| Compound | Space group | System | measured | Functional | Remark | Result |
|---|---|---|---|---|---|---|
| silver sesquioxide | Fdd2 | selenium-for-silver substitution (SeAg), 8.33% Se doping | - | HSE06 | - | computed width of the largest electronic gap close to E$_F$ 1.053 eV; computed energy separation between the highest filled and lowest empty states 0.000 eV |
| wakefieldite (yttrium vanadate) | - | chromium-for-yttrium substitution (Cr$_\text{Y}$), substituted fraction x = 1/8 | undoped YVO4 (I41/amd): band gap 3.8 eV | PBEsol | - | computed width of the largest electronic gap close to E$_F$ 1.496 eV; computed energy separation between the highest filled and lowest empty states 1.496 eV |
| PtS | P42/m | - | PtS (tetragonal, B17, P42/mmc): band gap 0.64 eV (polycrystal, thermal gap, p-type) | HSE06 | - | computed width of the largest electronic gap close to E$_F$ 1.254 eV; computed energy separation between the highest filled and lowest empty states 1.254 eV |
| pyrochlore manganese pyroantimonate | - | - | - | HSE06 | not the ground state | computed width of the largest electronic gap close to E$_F$ 1.417 eV; computed energy separation between the highest filled and lowest empty states 1.417 eV; largest on-site spin moment 4.507 μ_B |
| Y3AlO6 | Cmc21 | Co substituting for Al, 1 in 4 | - | HSE06 | - | computed width of the largest electronic gap close to E$_F$ 3.413 eV; computed energy separation between the highest filled and lowest empty states 3.413 eV; total spin magnetic moment of the cell 4 μ_B; largest on-site spin moment 2.959 μ_B |
| rhombohedral perovskite lanthanum gallium oxide | - | phosphorus-for-oxygen substitution (PO), 16.7% P doping | undoped LaGaO3 (Pnma): band gap 4.4 eV | HSE06 | - | computed width of the largest electronic gap close to E$_F$ 1.009 eV; computed energy separation between the highest filled and lowest empty states 0.299 eV; total spin magnetic moment of the cell 1 μ_B; largest on-site spin moment 0.503 μ_B |
| calcium pyroniobate | Fd-3m | copper-for-niobium substitution (CuNb), substituted fraction x = 1/8 | undoped Ca2Nb2O7 (phase not stated): band gap 4.3 eV (powder) | PBE0 | doubtful | computed width of the largest electronic gap close to E$_F$ 1.490 eV; total spin magnetic moment of the cell 0.000 μ_B; largest on-site spin moment 0.618 μ_B |
| Ba$_4$Bi$_2$O | P2$_1$/m | neutral missing oxygen atom (VO), simulation box of 28 atoms | - | PBEsol | - | computed width of the largest electronic gap close to E$_F$ 0.229 eV; computed energy separation between the highest filled and lowest empty states 0.000 eV |
| KTiPSe$_5$ | P-1 | neutral potassium self-interstitial (K$_\text{i}$), simulation box of 32 atoms | - | HSE06 | doubtful: two programs disagree under PBEsol | computed width of the largest electronic gap close to E$_F$ 1.354 eV; total spin magnetic moment of the cell 1 μ_B; largest on-site spin moment 0.497 μ_B |
| Bi2S3 | P-1 | neutral S vacancy (2-fold site), 30-atom cell | undoped Bi2S3 (Pnma): band gap 1.3 eV (298 K) | r²SCAN | - | computed width of the largest electronic gap close to E$_F$ 0.520 eV; computed energy separation between the highest filled and lowest empty states 0.469 eV |
| K$_2$Pb$_2$AsSb | P3m1 | bismuth-for-antimony substitution (BiSb), substituted fraction x = 1/4 | - | TASK | - | computed width of the largest electronic gap close to E$_F$ 0.736 eV; computed energy separation between the highest filled and lowest empty states 0.736 eV |
| CsCaMnCl6 | C2 | Se substituting for Cl (site 1 of 3), 1 in 18 | - | GW (G0W0 from r²SCAN) | doubtful | computed width of the largest electronic gap close to E$_F$ 1.711 eV |